Calculated properties

MS1 gives thallium bismuth sulfide (TlBiS) [C2/m, monoclinic] a theoretical energy band gap of 0.00 eV.
hybrid DFT (HSE06) gives CsRbCu4Cl4I2 [Pm, monoclinic] a theoretical energy band gap of 3.45 eV.
HSE06+D3(BJ) gives C10H8N2O2 [P21/c, monoclinic] a theoretical energy band gap of 3.95 eV.
DFT (PBEsol) predicts that YPd6Sb [P4/mmm] (-1.2% uniaxial strain along [001]) has a theoretical energy band gap of 0.00 eV.
DD-RSH-CAM predicts that C4H6Cl10Sn4 [P-1, triclinic] has a theoretical energy band gap of 5.70 eV.
B1WC predicts that rubidium cobalt hydride (Rb3CoH6) [Fm-3m, cubic] has a theoretical energy band gap of 3.89 eV.
hybrid DFT (HSE06) predicts that Co2Pd2Ni3 intermetallic [Imm2, orthorhombic] has a theoretical energy band gap of 0.00 eV.
WC predicts that lacunar spinel Nb4GaS8 (at 8 GPa) has a theoretical energy band gap of 0.00 eV. Experiment gives Nb4GaS8 (cubic lacunar spinel, F-43m) at ambient pressure a band gap of 0.13 eV (single crystal, 300 K, infrared reflectivity).